Computed values

Q: What does DFT-r2SCAN give for InRh (P6₃/mmc, No. 194) (constrained to the PdIn lattice)?
A: The near-Fermi-level density of states (DOS, window half-width ≈ 0.2 eV) is 0.923 states/eV per atom, the intraband plasma frequency ω_p (isotropic average) is 3.461 eV, the ω_p (basal plane) is 3.593 eV, the intraband plasma frequency ω_p (E ∥ c) is 3.183 eV, the ρ × λ (directional average) is 18.56 10⁻¹⁶ Ω m² and the ρ_0λ within the basal plane is 18.01 10⁻¹⁶ Ω m².

Task: estimate the r2SCAN+D3(BJ) result for Sn₃V₂S₇Se₃ (P3m1, No. 156).
Answer: atomic volume 22.0 Å³ per atom

Task: estimate the DFT-HSE06 result for InNb₄C₂P (P6̄m2, No. 187).
Answer: atomic volume 14.6 Å³ per atom

Q: What does PET-MAD-S 1.6 (machine-learned potential) give for Ga₂In₃AsSb₄ (R3m, No. 160)?
A: The enthalpy of formation is -0.25 eV/atom.

Task: estimate the DFT-PBEsol result for rock-salt PbSe (Fm-3m) (+5.4% shear strain between [001] and [110]).
Answer: lowest optical phonon frequency at Γ (imaginary shown as negative) 41.88 cm^-1

Q: What does rev-vdW-DF2 give for barium calcium tungstate (C2/m, No. 12) (-2% uniaxial deformation along [001])?
A: The atomic volume is 14.9 Å³ per atom.
Experimentally, unstrained Ba2CaWO6 (I4/m) has a volume of 14.76 Å³/atom (diffraction).

Task: estimate the DFT-PBEsol result for Zn4Se3Te (Cm).
Answer: bulk modulus 60 GPa

Q: What does rSCAN give for Sr₂SH₂ (P3̄m1, No. 164)?
A: The m_e* is 0.60 m_e.